DFT results

Within PBEsol, GeTiO3 (space group Pm-3m) (remark: doubtful) is found to have a hole mass (harmonic mean over directions) of 1.433 m_e. Within PBE, pre-perovskite PbTiO3 (space group I4/m) (+3% biaxial strain in the (001) plane) is found to have a volume of 16.0 Å³ per atom. Experimentally, unstrained PbTiO3 (I4/m) has a volume of 14.65 Å³/atom (293 K, diffraction). TiSiO4 (space group P2/c) (at 8 GPa) was studied in SCAN, where its computed smallest direct gap equals 3.254 eV. Within SevenNet-l3i5 (machine-learned potential), Na2Mg2SiSe (space group Pmm2) is found to have a volume of 27.1 Å³ per atom. Cs2AgBiIBr5 (space group I4mm) (at 4 GPa) was studied in PET-OMat-S (machine-learned potential), where its volume equals 34.2 Å³ per atom. NaLaZr2O6 (space group Imm2) (+2.4% biaxial strain in the (001) plane) was studied in PBEsol (remark: without LO-TO splitting), where its highest zone-center phonon equals 758 cm⁻¹. Mg3CTe (space group Pm-3m) was studied in PBEsol (remark: without LO-TO splitting), where its highest zone-center phonon equals 519 cm⁻¹. Hf2WMo3N6 (space group P3m1) ((0001) biaxial strain, ε = -0.75%) was studied in r2SCAN, where its volume equals 10.5 Å³ per atom. Within r2SCAN, MgSnN2 (space group R3m) is found to have a lowest optical phonon at the zone centre (negative if imaginary) of 127.1 cm⁻¹. Within r2SCAN, high quartz (SiO2) ((0001) biaxial strain, ε = -2.4%) is found to have a volume of 13.4 Å³ per atom. Experiment gives unstrained SiO2 (P6222) a volume of 13.23 Å³/atom (diffraction). Hf3Ni2Si3 (space group Cmcm) ((010) biaxial strain, ε = -0.8%) was studied in PBEsol, where its computed band gap equals 0.00 eV. Zn2ZrTiO6 (space group R3) was studied in LDA, where its hole mass (harmonic mean over directions) equals 1.579 m_e. Within PBE, InSb (space group F-43m) (on the lattice of GaSb) is found to have a shear modulus (Hill average) of 17.65 GPa, a Young's modulus (Hill average) of 49.60 GPa, an elastic constant C11 of 101.3 GPa, an elastic constant C12 of 80.40 GPa and an elastic constant C44 of 25.07 GPa. In the lab, unstrained InSb (F-43m) shows a C44 of 30.71 GPa (single crystal, 300 K). In the lab, unstrained InSb (cubic, F-43m) shows a C12 of 36.5 GPa. In the lab, unstrained InSb (zincblende, F-43m) shows a shear modulus of 24.2 GPa (isotropic polycrystal average), a Young's modulus of 61.9 GPa (isotropic polycrystal average) and a C11 of 65.9 GPa. CaMg2Bi2 (space group P-3m1) (uniaxial strain ε = +1% along [1-100]) was studied in r2SCAN, where its volume equals 30.2 Å³ per atom. Experiment gives unstrained CaMg2Bi2 (P-3m1) a volume of 29.57 Å³/atom (173 K, diffraction). Within WC, Nb5TiN6 (space group P-3m1) is found to have a density of states within about 0.4 eV of the Fermi level of 0.468 states/eV per atom. Within BLYP, CuCrTiTe4 (space group Ima2) is found to have a density of states within about 0.4 eV of the Fermi level of 0.369 states/eV per atom, a spin polarisation near the Fermi level of 21.67 % and a largest spin moment on one atom of 3.104 μB. RhAl (space group P-6m2) was studied in revPBE, where its lowest optical phonon at the zone centre (negative if imaginary) equals 221.6 cm⁻¹. BiRuO3 (space group R3c) (+2.4% uniaxial strain along [0001]) was studied in r2SCAN, where its volume equals 12.3 Å³ per atom. Within r2SCAN+rVV10, InAl2 (space group I4/mmm) (remark: doubtful: it includes the strain energy of another functional's geometry) is found to have a formation energy of 0.15 eV per atom. Within SCAN, Au2PdNiSi4 (space group Pm) is found to have a computed band gap of 0.00 eV. hcp Cd (space group P63/mmc) was studied in SevenNet-l3i5 (machine-learned potential), where its volume equals 23.0 Å³ per atom. In the lab, it shows a volume of 21.59 Å³/atom (diffraction). A 2D sheet of NiBr2 (in-plane uniaxial ε = -2%, ⊥ shortest lattice translation) was studied in PBEsol, where its electron affinity equals 5.14 eV. MgPb2S2Se (space group P3m1) was studied in PBEsol, where its lowest optical phonon at the zone centre (negative if imaginary) equals -27.05 cm⁻¹, its mean electronic relative permittivity equals 7.281 and its long-wavelength refractive index (mean over directions) equals 2.698. Within PBEsol, In4PAs2Sb (space group Pmm2) ((001) biaxial strain, ε = -1.2%) is found to have a lattice constant a of 4.289 Å, a lattice constant b of 8.613 Å, a lattice constant c of 6.208 Å, a density of 5.517 g/cm³, a mean distance to the nearest neighbour of 2.608 Å and a shortest distance from In to its first shell of neighbours of 2.544 Å. Ga2SbCl (space group P-6m2) (pressurized to 0.5 GPa) was studied in rev-vdW-DF2, where its density of states within about 0.2 eV of the Fermi level equals 0.268 states/eV per atom. Within PBE+D3(BJ), AlBNP (space group P-6m2) is found to have a density of 2.447 g/cm³, a mean distance to the nearest neighbour of 1.826 Å, a lattice constant a of 3.163 Å, a lattice constant c of 6.483 Å and a mean distance from the P site to its 3 nearest neighbours of 1.826 Å. Within PBE, Cs2KInI6 (space group Fm-3m) ((001) biaxial strain, ε = -2.4%) is found to have an electron effective mass of 0.31 electron masses. Within r2SCAN, Y2Al2GeSi (space group Amm2) (at 16 GPa) is found to have a computed band gap of 0.00 eV. Li4RuMnO6 (space group C2) was studied in PBE+U, where its lattice constant a equals 5.072 Å, its lattice constant b equals 8.953 Å, its lattice constant c equals 5.090 Å and its β of the conventional cell equals 108.2 °. FePd (space group Pm-3m) was studied in PBE (remark: not the ground state), where its volume equals 14.2 Å³ per atom. Zn2PI (space group R3m) (pressurized to 1 GPa) was studied in PET-MAD-S 1.6+D3(BJ) (machine-learned potential), where its volume equals 24.4 Å³ per atom. ScInAl2O6 (space group P-3m1) (pressurized to 3 GPa) was studied in PBEsol (remark: without LO-TO splitting), where its highest zone-center phonon equals 791 cm⁻¹.